DFT results

We ran HSE06 on Cd2BeO3 (Cmc2_1, #36) and found that its theoretical least direct gap is 2.41 eV. We ran LDA on inverse spinel magnesium thioindate (Imma, #74) and found that its theoretical least direct gap is 1.00 eV. We ran HSE06 on potassium trithiotellurite (K2TeS3) (P2_1/c, #14) and found that its theoretical least direct gap is 3.36 eV and its theoretical band gap with spin-orbit coupling is 3.28 eV. When Tl2Cu2SnTe4 (Fmm2) is calculated with HSE06, the theoretical least direct gap is 0.99 eV, the theoretical band gap with spin-orbit coupling is 0.67 eV, the density is 7.31 g/cm³ and the energy above competing phases is 9 meV/atom. We ran HSE06 on caesium tungstate (Cs2WO4) (Pnma, #62) and found that its theoretical least direct gap is 6.56 eV. We ran r2SCAN+rVV10 on Ag2In2Se3S (C2, #5) and found that its theoretical least direct gap is 0.60 eV. We ran HSE06 on Rb3Bi2I6Br3 (P2_1/c, #14) and found that its theoretical least direct gap is 3.07 eV. When chalcopyrite CuInSe2 (I-42d) is calculated with HSE06, the theoretical least direct gap is 0.78 eV and the theoretical band gap with spin-orbit coupling is 0.69 eV. In the lab, it shows a band gap of 1.04 eV (298 K) and a band gap of 1.05 eV (chalcopyrite). We ran HSE06 on Cu2BeSiTe4 (I-4, #82) and found that its theoretical least direct gap is 1.67 eV and its theoretical band gap with spin-orbit coupling is 1.15 eV. When SrEr2O4 (Pnma, #62) is calculated with HSE06 (remark: 4f levels left out), the theoretical least direct gap is 5.34 eV and the theoretical band gap with spin-orbit coupling is 5.32 eV. We ran HSE06 on Au2In2TeSe3 (C2, #5) and found that its theoretical least direct gap is 1.44 eV and its theoretical band gap with spin-orbit coupling is 1.23 eV. We ran HSE06 on Magnéli phase tetravanadium heptoxide and found that its theoretical least direct gap is 2.16 eV, its density is 4.74 g/cm³ and its energy above competing phases is 5 meV/atom. As measured, it has a band gap of 0.15 eV. We ran HSE06+D3 on CsNbSBr4 (C2, #5) and found that its theoretical least direct gap is 2.82 eV, its theoretical band gap with spin-orbit coupling is 2.64 eV, its density is 4.37 g/cm³ and its energy above competing phases is 62 meV/atom. We ran HSE06 on Ag2HgGeTe2S2 (C2, #5) and found that its theoretical least direct gap is 0.75 eV and its theoretical band gap with spin-orbit coupling is 0.63 eV. We ran HSE06 on 3R-molybdenum(IV) selenide (R3m, #160) and found that its theoretical least direct gap is 1.89 eV. In the lab, MoSe2 (2H, P63/mmc) shows a smallest direct gap of 1.69 eV (single crystal, 77 K, A exciton series limit, E perpendicular to c, exciton absorption series). When Bi3AsTe6 (R3m, #160) is calculated with HSE06, the theoretical least direct gap is 0.50 eV and the theoretical band gap with spin-orbit coupling is 0.00 eV. We ran HSE06 on trirutile magnesium ditantalate and found that its theoretical least direct gap is 4.50 eV, its density is 7.82 g/cm³ and its energy above competing phases is -37 meV/atom. When MgTa2O6 (P42/mnm) is measured, the band gap is 4.28 eV (absorption edge in optical transmission). When emplectite BiCuS2 is calculated with HSE06, the theoretical least direct gap is 1.48 eV and the theoretical band gap with spin-orbit coupling is 1.08 eV. Experimentally, it has a band gap of 1.65 eV (approximate value) and a band gap of 1.65 eV. We ran HSE06 on Tl2ZnGeTe4 (I-42m, #121) and found that its theoretical least direct gap is 0.72 eV and its theoretical band gap with spin-orbit coupling is 0.56 eV. When Na2Hg2Se3 (C2/c, #15) is calculated with HSE06, the theoretical least direct gap is 1.14 eV. When chalcopyrite MgSnP2 is calculated with HSE06, the theoretical least direct gap is 2.14 eV and the theoretical band gap with spin-orbit coupling is 2.13 eV. When Ca3Ga2O6 (I4/mmm) is calculated with r²SCAN, the theoretical least direct gap is 3.14 eV. We ran HSE06 on Y2ZnSe4 spinel and found that its theoretical least direct gap is 1.08 eV and its theoretical band gap with spin-orbit coupling is 0.93 eV. We ran HSE06 on Pb3Bi2Te6 (R-3m) and found that its theoretical least direct gap is 1.00 eV. We ran HSE06 on CaSn4Te5 (R-3m, #166) and found that its theoretical least direct gap is 0.59 eV. We ran HSE06 on cesium orthophosphate (Cs3PO4) (Pnma, #62) and found that its theoretical least direct gap is 5.19 eV. When Mg2ZnO3 (Cmcm) is calculated with HSE06, the theoretical least direct gap is 4.48 eV, the density is 4.03 g/cm³ and the energy above competing phases is 55 meV/atom. When CuTaO3 (C2/m) is calculated with HSE06, the theoretical least direct gap is 2.93 eV. As measured, CuTaO3 (R-3c) has a band gap of 2.23 eV (powder, diffuse reflectance). When rock-salt burnt lime (Fm-3m, #225) is calculated with r2SCAN+U, the theoretical least direct gap is 4.58 eV. In the lab, it shows a smallest direct gap of 6.88 eV (NaCl structure, 2 K, at X). When Ca7Cd(O2)8 (P1, #1) is calculated with r2SCAN0, the theoretical least direct gap is 6.08 eV, the density is 3.67 g/cm³ and the energy above competing phases is 63 meV/atom. We ran HSE06 on Na2Pb3S4 (R-3m, #166) and found that its theoretical least direct gap is 1.50 eV and its theoretical band gap with spin-orbit coupling is 1.07 eV. We ran HSE06 on LiTl2CuSe4 (I-4, #82) and found that its theoretical least direct gap is 0.69 eV, its theoretical band gap with spin-orbit coupling is 0.59 eV, its density is 6.24 g/cm³ and its energy above competing phases is 2 meV/atom.